Simulation summary

| formula | symmetry | system | method | remark | result | measured |
|---|---|---|---|---|---|---|
| GaZrSi2 | I4/mmm, no. 139 | - | r2SCAN | - | theoretical band gap 0.00 eV | - |
| PdPtCa2 | Fm-3m, no. 225 | - | r2SCAN | - | average volume per atom 21.1 Å³/atom | - |
| ZnCd2PbSe4 | Pm, no. 6 | -2.4% biaxial strain in the (001) plane | PBEsol | - | average volume per atom 26.8 Å³/atom | - |
| hcp nickel | - | +1.5% shear strain between [1-100] and [11-20] | PBEsol | - | DOS within ~0.2 eV of EF 1.980 states/eV per atom; mean magnitude of the group velocity on the Fermi surface 2.000 10⁵ m/s; degree of spin polarisation around EF -82.92 %; maximum site-projected spin moment 0.673 Bohr magnetons; E_strain 0.800 meV/atom; τ 1.591 GPa | unstrained Ni (Fm-3m): ordered moment = 0.6 μB (for Ni, reduced to saturation at 0 K) |
| cristobalite-type boron orthophosphate | - | - | HSE03 | - | theoretical minimum direct band gap 9.458 eV | - |
| NiPtIr2 | I-4m2, no. 119 | on the lattice of Ir2CoNi | r2SCAN | - | average nearest-neighbor distance ⟨dNN⟩ 2.561 Å; ⟨d⟩ from the Pt site to its 12 NNs 2.590 Å | - |
| LaRu2In2C | P4/mmm | - | PBEsol | - | theoretical band gap 0.00 eV | - |
| Mg4Te3S | Cm, no. 8 | - | PET-OMAD-S (machine-learned potential) | without LO-TO splitting | highest optical phonon frequency at Γ 303 1/cm | - |
| LiSb3O4Cl2 | Amm2, no. 38 | +3% biaxial strain in the (100) plane, other dimensions held | HSE06 | without LO-TO splitting | highest optical phonon frequency at Γ 584 1/cm | - |
| TaSi | I41md, no. 109 | - | HSE06 | - | softest optical mode frequency at q = 0 (negative if unstable) 97.99 1/cm | - |
| Heusler TiCo2Al | Fm-3m | -1% uniaxial strain along [110] | r2SCAN | - | DOS within ~0.2 eV of EF 0.295 states/eV per atom; mean magnitude of the group velocity on the Fermi surface 4.500 10⁵ m/s; degree of spin polarisation around EF 99.10 %; maximum site-projected spin moment 0.812 Bohr magnetons; E_strain 1.203 meV/atom; stress along the uniaxial loading direction (positive for tension) -3.083 GPa | unstrained TiCo2Al (Fm-3m): ordered moment = 0.35 μB (for Co) |
| Ba2Zn3CdO6 | C2 | - | MACE-MPA-0 (machine-learned potential) | - | E_form -1.83 eV per atom | - |
| Al2GaN3 | P3m1, no. 156 | -2% uniaxial strain along [0001] | LDA (VWN) | - | theoretical minimum direct band gap 3.207 eV | Al2GaN3 (alloy, P63mc): band gap = 4.87 eV (film, optical transmittance and reflectance) |
| Sr3TiAl2O9 | P-3m1 | +1% biaxial strain in the (0001) plane | LDA | - | DOS within ~0.4 eV of EF 0.566 states/eV per atom | - |
| elemental nitrogen | Immm, no. 71 | - | B1WC | - | theoretical minimum direct band gap 9.399 eV | N2 (Pa-3): optical gap = 8.5 eV (film, 6 K, VUV absorption) |
| PdSiGe | Pmn21, no. 31 | - | r2SCAN | - | E_form -0.18 eV per atom | - |